First-principles data

At the DFT (PBEsol) level, orthorhombic PtCuPSe2 (Cmc2_1, #36) shows a cell volume per atom of 18.1 Å³/atom.

According to rVV10, monoclinic Lu3ScC2F4 (Cm, #8) has a cell volume per atom of 14.6 Å³/atom.

At the hybrid DFT (HSE06) level, tetragonal Zr2ZnIn (I4/mmm, #139) shows a cell volume per atom of 20.3 Å³/atom.

According to hybrid DFT (HSE06), tetragonal MgInAlTe4 (I-4, #82) has a cell volume per atom of 34.8 Å³/atom.

At the DFT (r2SCAN) level, MgTi2O5 (Cmcm) shows a cell volume per atom of 13.1 Å³/atom. When MgTi2O5 (Cmcm) is measured, the volume is 11.37 Å³/atom (diffraction).

At the HSE03 level, tetragonal Ni2B (I4/mcm, #140) ((001) biaxial strain, ε = -2%) shows a cell volume per atom of 8.3 Å³/atom. Measurements on unstrained Ni2B (I4/mcm) find a volume of 8.82 Å³/atom (diffraction).

At the HSEsol level, tetragonal NiPdAu2Sb8 (I4/mmm, #139) shows a cell volume per atom of 23.8 Å³/atom.

At the DFT-LDA level, trigonal Zr3SSeTe4 (P3m1, #156) ((0001) biaxial strain, ε = +1%) shows a cell volume per atom of 26.4 Å³/atom.